DFT results

Crystal  Space group  System  Functional  Mean atomic volume [A^3/atom]  measured
Y3Sc3InN7  R3m  -0.75% biaxial strain in the (0001) plane  PET-OMat-S (machine-learned potential)  12.9  -
SrEuRu₄Al₆  #191  -  DFT-PBEsol  17.6  -
Mg₂SnTiO₆  #123  pressure: 3 GPa  rigid-ion Morse (force field)  11.7  -
ZrTaGe₂  #71  -  DFT-PBE  18.2  -
In₂O₃ (indium oxide)  #164  -  MACE-MPA-0 (machine-learned potential)  13.0  In2O3 (R-3c): volume 12.61 Å³/atom (diffraction)
1T-niobium ditelluride  #164  -  DFT (LDA)  24.4  NbTe2 (C2/m): volume 26.20 Å³/atom (diffraction)
InGaMgO₄  #160  +1% strain applied along the [0001] axis  DFT-PBEsol  11.7  -
Mg₂PbPBr₃  #123  -  PET-OMAD-S (machine-learned potential)  26.0  -
RhCoPtAl₃  #99  -  PET-OMat-S (machine-learned potential)  13.3  -
Ni₂Cu  #139  under biaxial strain of +2% in the (001) plane  MACE-MPA-0 (machine-learned potential)  11.5  -
Ta2NbAl9  Fmmm  +1.6% uniaxial strain along [001]  DFT-PBE  16.2  -
PtCu₂Al  #160  -  DFT-PBEsol  12.9  -